formula & space group & system & functional & remark & result & measured \\
\hline
gamma-TiAl & P4/mmm & - & PET-OMat-S (machine-learned potential) & - & E_form -0.41 eV per atom & formation enthalpy -72.7 kJ/mol \\
Sn2Mg2SbPAs2 & P1 & superlattice period 2 + 2 & MS-B86bl & - & hole effective mass m_h* harmonically averaged over directions 0.180 m_0 & - \\
Co2RhIrMo4 & P4/nmm & superlattice period 2 + 2 & r2SCAN+rVV10 & - & E_form -0.03 eV per atom & - \\
Pb2CdSnS4 & P2/m & - & r²SCAN & - & computed band gap E_g 0.00 eV & - \\
PdTeSe & P3m1 & superlattice period 3 + 3 & LDA & - & electronic DOS in a window of about ±0.4 eV centered on the Fermi energy 0.468 states/eV per atom & - \\
Zn2Rh2Ir2TiTa & P-4m2 & superlattice period 2 + 2 & r²SCAN & - & mean atomic volume 14.4 Å³/atom & - \\
AlGa2BP3Sb & P3m1 & superlattice period 1 + 1 & r²SCAN & - & mass per unit volume 4.060 g/cm³; mean distance to the closest neighbouring atom 2.315 Å; lattice parameter along the a axis 3.807 Å; c 12.77 Å; average distance between Al and its 4 nearest neighbours 2.351 Å; average distance between B and its 4 nearest neighbours 2.274 Å & - \\
PdPtZr3Hf3 & R3 & superlattice period 1 + 1 & PET-OMat-S (machine-learned potential) & - & mean atomic volume 20.2 Å³/atom & - \\
L10 CoNi & P4/mmm & 1 + 1 superlattice & HSE06 & - & electronic DOS in a window of about ±0.4 eV centered on the Fermi energy 0.353 states/eV per atom; spin polarisation of the electronic states near the Fermi level -46.23 %; maximum site-projected spin moment 2.009 Bohr magnetons & CoNi (alloy, Fm-3m): ordered moment 1.8 μB (for Co, neutron diffuse scattering) \\
CrVB2 & Amm2 & superlattice period 3 + 3 & PBEsol & - & mean atomic volume 8.5 Å³/atom & - \\
NbCoSi & Pnma & - & r²SCAN & - & electronic DOS in a window of about ±0.4 eV centered on the Fermi energy 0.461 states/eV per atom & - \\
In2Ag2La & I4/mmm & - & HSE06 & doubtful: it includes the strain energy of another functional's geometry & E_form -0.37 eV per atom & - \\